In experiments on unstrained GaS (P63/mmc), the smallest direct gap is 2.8 eV (298 K, approximate one-photon absorption edge). With HSE06@PBE, we obtain for hexagonal gallium(II) sulfide (+2% biaxial strain in the (0001) plane, other dimensions held) a calculated smallest direct gap of 2.002 eV.
With CHGNet 0.3.0 (machine-learned potential), we obtain for Ni3K2SbO8 (#166) a volume of 14 Å³/atom.
Calculations on Ba3SiSe (#156) (on the lattice of Sr3SiSe) with HSEsol yield a calculated band gap of 0.7 eV.
With DFT-PBE, we obtain for ZrHf2GeO8 (#111) a formation energy of -3.0 eV/atom.
With GFN1-xTB (tight binding), we obtain for PbGe7 (P3m1) (remark: without LO-TO splitting) a highest zone-center phonon of 224 cm-1.
With DFT-PBE, we obtain for MoWO6 (Amm2) (+1.6% biaxial strain in the (001) plane, other dimensions held) (remark: doubtful) a hole mass (harmonic mean over directions) of 1.714 m_e.
Calculations on Al2AsSb (#115) (P-4m2 order) with DFT-HSE06 yield a calculated band gap of 1.4 eV.
Calculations on WReSnSe6 (Cm) (+2% biaxial strain in the (001) plane) with PBE+D3(BJ) yield a longest distance from W to its first shell of neighbours of 2.632 Å and a strain normal to the (001) plane of -0.988 %.
Calculations on Li2SeO (#186) with MACE-MPA-0 (machine-learned potential) yield a lowest optical phonon at the zone centre (negative if imaginary) of -147.4 cm⁻¹.
Experimentally, GeO2 (P3121) has a highest zone-centre phonon of 960 cm⁻¹ (Raman). With rigid-ion Morse (force field), we obtain for α-quartz germanium oxide (remark: without LO-TO splitting) a highest zone-center phonon of 1041 cm-1.
With PBE+D3(BJ), we obtain for In3GaSe4 (P3m1) a formation energy of -0.5 eV/atom.
Calculations on SrLi4Se2I2 (#123) with PBE+D3 yield a hole mass (harmonic mean over directions) of 0.654 m_e, a shear modulus (Hill average) of 11.41 GPa, a Young's modulus (Hill average) of 29.73 GPa, an elastic constant C11 of 43.07 GPa and an elastic constant C12 of 20.86 GPa.
Calculations on Ni7CuC2 (#123) with DFT (LDA) (remark: doubtful) yield a density of states at the Fermi level of 1.165 states/eV per atom and a largest spin moment on one atom of 0.499 μB.
Calculations on rhombohedral KNbO3 (R3m) (+2% uniaxial strain along [0001], other dimensions held) with DFT-PBE yield a mean distance to the nearest neighbour of 2.069 Å, a shortest distance from Nb to its first shell of neighbours of 1.886 Å and a longest distance from Nb to its first shell of neighbours of 1.886 Å.
With DFT-PBE, we obtain for CuZnAlBi2 (Pmmm) a density of states at the Fermi level of 0.457 states/eV per atom.
With DFT (LDA), we obtain for SnVHf2Se8 (#164) (remark: doubtful: it includes the strain energy of another functional's geometry) a formation energy of -0.9 eV/atom.